Calculated properties

Task: estimate the PBEsol result for Ca$_3$PSb (space group #25).
Answer: length of lattice vector a 4.562 Å, b 5.254 Å, lattice constant c 7.021 Å, D$_{calc}$ 2.693 g/cc and mean nearest-neighbour distance 2.901 Å

Task: estimate the PBEsol result for marcasite FeTe$_2$ (+2% axial strain along [010] at fixed cross-section).
Answer: calculated energy gap 0.00 eV
Experimentally, unstrained FeTe2 (marcasite, Pnnm) has a band gap of 0.92 eV (polycrystal, thermal gap, from data above 600 K).

Task: estimate the LDA result for AlCTiW (space group #187) (P$\bar{6}$m2 ordering, 0% unlike pairs).
Answer: cell volume per atom 13.1 Å^3/atom

Task: estimate the r2SCAN result for AuITe$_2$ (space group #51) (under uniaxial strain of +1% in the [001] direction).
Answer: cell volume per atom 32.0 Å^3/atom
As measured, unstrained AuITe2 (Pmma) has a volume of 30.24 Å³/atom (diffraction).

Task: estimate the PET-MAD-S 1.6 (machine-learned potential) result for zinc-blende CZr.
Answer: E$_f$ -0.43 eV/atom
When CZr (Fm-3m) is measured, the formation enthalpy is -47 kcal/mol (single crystal, 298.15 K).

Q: What does EAM (force field) give for Co$_3$Fe (space group #123)?
A: The cell volume per atom is 11.2 Å^3/atom.

Q: What does PBE give for ordered AlAs$_{0.5}$Sb$_{0.5}$ (space group #160)?
A: The direction-averaged hole mass m$_h$ (harmonic mean) is 0.180 m_e, the polycrystalline shear modulus in the Voigt-Reuss-Hill approximation is 34.06 GPa, the modulus of elasticity (Hill average) is 84.83 GPa, the c$_{11}$ is 105.4 GPa and the c$_{12}$ is 32.23 GPa.

Task: estimate the PBE result for a sheet of ScTeCl (on the lattice of GaTeCl).
Answer: calculated E$_g$^dir 2.143 eV

Q: What does PBEsol give for Ta2O5 (space group Pbam)?
A: The cell volume per atom is 17.4 Å^3/atom.
In experiments on Ta2O5 (Pmmm), the volume is 12.73 Å³/atom (diffraction).

Task: estimate the r2SCAN result for SiTi (space group #65) (+3.38% [010]/[001] shear strain).
Answer: density of electronic states g(E) within roughly 0.2 eV on either side of the Fermi level 0.520 states/eV per atom, mean Fermi velocity ⟨v$_F$⟩ 4.666 10⁵ m/s, strain energy 0.672 meV atom⁻¹ and σ$_{shear}$ 0.376 GPa

Q: What does PBEsol give for a sheet of AsSbSTe2 (+3% biaxial strain in its plane) (remark: doubtful)?
A: The conduction band minimum below the vacuum level is 5.24 eV.

Task: estimate the Stillinger-Weber (force field) result for a nanosheet of MoSSe (remark: without LO-TO splitting).
Answer: highest optical phonon frequency at Γ 480 cm⁻¹